First-principles data

Calculations on AuNiMoTi (P4mm, no. 99) with PBEsol yield a density of states within about 0.2 eV of the Fermi level of 1.208 states/eV per atom, a mean Fermi velocity of 1.893 10⁵ m/s, a Drude plasma energy (mean over directions) of 3.582 eV, a Drude plasma energy (in the basal plane) of 3.816 eV, a Drude plasma energy (along c) of 3.061 eV and a resistivity times mean free path, ρλ (mean over directions) of 8.458 10⁻¹⁶ Ω m².
With HISS, we obtain for AgBSe2 (C2/m) a density of states within about 0.2 eV of the Fermi level of 0.235 states/eV per atom.
Calculations on VTiZr2N4 (P3m1, no. 156) with r2SCAN+SOC yield a density of states within about 0.2 eV of the Fermi level of 0.520 states/eV per atom.
With HSE06, we obtain for η-Sn4Au (Ccce, no. 68) a density of states within about 0.2 eV of the Fermi level of 0.386 states/eV per atom.
With LAK, we obtain for Ag (Fm-3m, no. 225) (biaxially strained by -1.5% in the (111) plane) a density of states within about 0.2 eV of the Fermi level of 0.271 states/eV per atom, a mean Fermi velocity of 14.49 10⁵ m/s, a Drude plasma energy (mean over directions) of 9.025 eV, a Drude plasma energy (in the basal plane) of 9.063 eV, a Drude plasma energy (along c) of 8.948 eV and a resistivity times mean free path, ρλ (mean over directions) of 9.006 10⁻¹⁶ Ω m². Experimentally, unstrained Ag (Fm-3m) has a plasma energy of 9 eV (approximate, Drude plasma energy), a plasma energy of 9.01 eV (Drude fit by eye to infrared optical constants) and a plasma energy of 8.88 eV (Drude fit to reflectance).
With PBEsol, we obtain for Nb2WTaC4 (Pmm2, no. 25) (using the TaWMo2C4 cell parameters) a density of states within about 0.2 eV of the Fermi level of 0.587 states/eV per atom.
With OFR2, we obtain for Mo6B3C (Amm2) (-0.5% biaxial strain in the (001) plane) a density of states within about 0.2 eV of the Fermi level of 0.511 states/eV per atom, an energy relative to the unstrained cell of 0.746 meV/atom and a mean in-plane stress, positive in tension of -2.046 GPa.
Calculations on Al3PtRhRu (Amm2, no. 38) (biaxially strained by +3% in the (001) plane) with HSE06 yield a density of states within about 0.2 eV of the Fermi level of 0.169 states/eV per atom, an energy relative to the unstrained cell of 27.54 meV/atom and a mean in-plane stress, positive in tension of 10.34 GPa.
Calculations on GaZnTi (P-6m2, no. 187) with HSEsol yield a density of states within about 0.2 eV of the Fermi level of 0.274 states/eV per atom, a mean Fermi velocity of 5.114 10⁵ m/s, a shear modulus (Hill average) of 94.01 GPa, a Young's modulus (Hill average) of 227.8 GPa, an elastic constant C11 of 262.1 GPa and an elastic constant C12 of 86.62 GPa.
With r²SCAN, we obtain for Ba2AuTlO4 (P4/mmm) a density of states within about 0.2 eV of the Fermi level of 0.032 states/eV per atom.
Calculations on GaGePb (R-3m, no. 166) with r²SCAN yield a density of states within about 0.2 eV of the Fermi level of 0.300 states/eV per atom.
With HISS, we obtain for Co2HfSi2 (I4/mmm) (+1% biaxial strain in the (110) plane) a density of states within about 0.2 eV of the Fermi level of 0.261 states/eV per atom, an energy relative to the unstrained cell of 3.901 meV/atom and a mean in-plane stress, positive in tension of 4.832 GPa.